Computed values

BLYP+D3(BJ) run on Mg3SSeTe (space group Imm2, orthorhombic) finished: cell volume per atom = 26.5 Å³ per atom
r2SCAN run on CrB-type vanadium monoboride, [010] axis strained uniaxially by -3% finished: cell parameter a = 3.055 Å, cell parameter along the b axis = 7.771 Å, c lattice constant = 2.965 Å, volumetric mass density = 5.827 g/cm³, mean NN distance = 2.004 Å, shortest center-to-vertex distance in the V coordination polyhedron = 2.225 Å [experiment: VB (Cmcm): a = 3.1, b = 8.17, c = 2.98 Å (diffraction, on the paper's own axes); unstrained VB (Cmcm): density = 5.6 g/cm³]
AM05 run on Rh5GaP (space group P4/mmm) finished: electronic DOS in a window of about ±0.2 eV centered on the Fermi energy = 0.780 states/eV per atom
HSE12s run on Hf2CoAl4 (space group Cm, monoclinic) finished: cell volume per atom = 16.6 Å³ per atom
mBEEF run on Rb2Li2ZrS4 (space group C2, monoclinic) (remark: doubtful: it includes the strain energy of another functional's geometry) finished: ΔE relative to the C222 ordered structure (100% unlike pairs) = 123.5 meV atom⁻¹
rSCAN run on KB3S5 (space group P1, triclinic) (remark: doubtful: it includes the strain energy of another functional's geometry) finished: ΔEf = -0.76 eV/atom
LDA (VWN) run on MgVRh2 (space group Fm-3m, cubic) finished: net magnetic moment μ = 0.06 μB per atom
MACE-MPA-0 (machine-learned potential) run on beta-trilithium tantalate (space group C2/c, monoclinic), [001] axis strained uniaxially by +2% finished: cell volume per atom = 9.8 Å³ per atom [experiment: unstrained Li3TaO4 (C2/c): volume = 9.43 Å³/atom (293 K, diffraction)]